First-principles data

Compound	Symmetry	Case	Method	Remark	Result	experiment
MnP-type NiSi	Pnma	(001) in-plane biaxial strain of -2%	DFT (PBE)	-	DOS within ~0.2 eV of EF 0.305 states/eV per atom; strain energy 9.137 meV atom⁻¹; avg. in-plane stress (+ = tension) -5.945 GPa	-
WC-type NbN	-	-	DFT (PBE)	-	DOS within ~0.2 eV of EF 0.114 states/eV per atom; polycrystalline shear modulus in the Voigt-Reuss-Hill approximation 214.0 GPa; Young's modulus E in the Hill approximation 523.3 GPa; elastic constant C11 567.8 GPa; elastic constant C12 204.7 GPa; elastic constant C13 132.4 GPa	NbN (hexagonal epsilon-NbN, P63/mmc): shear modulus = 200.5 GPa (ceramic, 300 K, ultrasonic interferometry); NbN (ε, hexagonal, P63/mmc): Young's modulus = 480 GPa
Ga₂Al₂PAs₃	Cm	-	DFT (PBEsol)	-	CBM effective mass 0.09 m_e	-
Zr₂SiGeO₈	Pmmm	-	MACE-MPA-0 (machine-learned potential)	-	enthalpy of formation -2.69 eV per atom	-
Ba₂TiSnO₆	P4/mmm	-	DFT-LDA	-	cell volume per atom 13.0 Å^3/atom	-
Pb₂FeH₆	Fm-3m	-	DFT (PBE)	-	enthalpy of formation 0.19 eV per atom	-
karrooite (MgTi₂O₅)	-	+2% biaxial strain in (100), no Poisson relaxation	optB88-vdW	doubtful	CBM effective mass 1.89 m_e	-
Ca₂CuFeO₄	P4/mmm	-	SevenNet-l3i5 (machine-learned potential)	-	elastic constant C44 28.06 GPa	-
wurtzite MgO	-	-	MACE-MPA-0 (machine-learned potential)	-	min. optical phonon freq. at Γ (imag. as negative) 179.7 cm-1	-
RbH₈InN₄	P4/n	-	SevenNet-l3i5+D3(BJ) (machine-learned potential)	-	elastic constant C44 8.43 GPa; ν_VRH 0.269; isotropic aggregate VP 3.115 km/s; polycrystalline shear wave velocity 1.751 km/s; Debye temperature derived from elastic moduli 259.8 K	-
ScGe₂SbTe₅	P3m1	-	r2SCAN+rVV10	-	enthalpy of formation -0.44 eV per atom	-
SrCr₇O₁₂	Im-3	-	PBE+U	-	maximum spin magnetic moment on a single atom 3.060 μ_B	-
In₈N₇P	Cm	-	DFT (PBE)	-	theoretical Eg 0.00 eV	-
InAl₂N₃	Cm	(010) in-plane biaxial strain of +3%	PBE0@PBE	-	theoretical Eg 2.97 eV	-
SnSi2	P3m1	-	PW91	doubtful: the gap is so narrow that the bands may be crossed or inverted	theoretical Eg^dir 0.025 eV	-
Sc₂F₃Br₃	R3	-	PBE+D3(BJ)	-	enthalpy of formation -2.86 eV per atom	-
In₂GaSbAs₂	P3m1	-	DFT (PBE)	-	min. optical phonon freq. at Γ (imag. as negative) 36.39 cm-1	-
HfZrTi₂O₈	P422	-	r2SCAN meta-GGA	-	cell volume per atom 10.4 Å^3/atom	-
SbTe	P6₃/mmc	atoms initially in the NiAs-type arrangement	DFT (PBEsol)	-	DOS within ~0.2 eV of EF 0.531 states/eV per atom; Fermi-surface average of vF 9.220 10⁵ m/s; relative energy vs. the P-3m1 polymorph 165.4 meV atom⁻¹	-
B2 InRh	-	-	revTPSS	-	DOS within ~0.2 eV of EF 0.545 states/eV per atom; Fermi-surface average of vF 4.095 10⁵ m/s	-
KTeSeO₆	Imma	-	DFT (PBE)	-	enthalpy of formation -0.93 eV per atom	-
ordered Ga₁.₅Al₀.₅O₃	Cm	-2% [010] uniaxial strain	DFT (PBEsol)	-	CBM effective mass 0.28 m_e	-
Cu₂Sb	P4/nmm	-1.5% strain along [110], no Poisson relaxation	r2SCAN meta-GGA	-	mean NN distance 2.583 Å; shortest Cu–neighbor distance in the first coordination shell 2.558 Å; maximum first-shell Cu–neighbour separation r_max 2.836 Å	-
TlGaS₂	-	2D sheet, +2% equibiaxial in-plane strain	DFT-LDA	-	min. optical phonon freq. at Γ (imag. as negative) 45.47 cm-1	-
WHfSi₂O₈	Imm2	-	TASK	doubtful	CBM effective mass 2.23 m_e	-
GeSi₂N₄	Pm	at 3 gigapascals	GLLB-SC	-	theoretical Eg^dir 6.034 eV	-
TiSi	Cmmm	at 5 gigapascals	WC	-	DOS within ~0.2 eV of EF 0.509 states/eV per atom	-
AlZrCN	P4/mmm	+1.5% biaxial strain in (001), no Poisson relaxation	DFT (PBEsol)	-	DOS within ~0.2 eV of EF 0.250 states/eV per atom; strain energy 8.771 meV atom⁻¹; avg. in-plane stress (+ = tension) 8.366 GPa	-
Ge₂HfTiO₆	Fm-3m	with the lattice vectors of Sn₂HfTiO₆	DFT-LDA	doubtful	hole conductivity effective mass (directional harmonic mean) 1.548 m_e	-
Au3TaS2Te2	Cmm2	-	SCAN	-	CBM effective mass 0.24 m_e	-
Sr₂ZrMnO₆	P4/mmm	-	CHGNet 0.3.0 (machine-learned potential)	-	min. optical phonon freq. at Γ (imag. as negative) 21.72 cm-1	-
CSi₇	R3	-	DFT-LDA	-	cell volume per atom 15.3 Å^3/atom	-